Crystal; Symmetry; Case; measured; Functional; Result
alpha-chromium(311); -; t_film = 8.9 Å; bulk Cr (Im-3m): band gap 0 eV (a metal, no gap); HLE17; calculated band-gap energy 0.0 eV
Cd2SiO4; Fddd; (001) surface, 8.9 Å film; -; PBEsol; calculated band-gap energy 1.3 eV
LaRhPdGa₂; P4/nmm; -; -; PBEsol; calculated band-gap energy 0.0 eV
CaRuNiSi₂; I4̄m2; -; -; HSE06; electronic density of states near the Fermi level (within about 0.4 eV) 0.267 states/eV per atom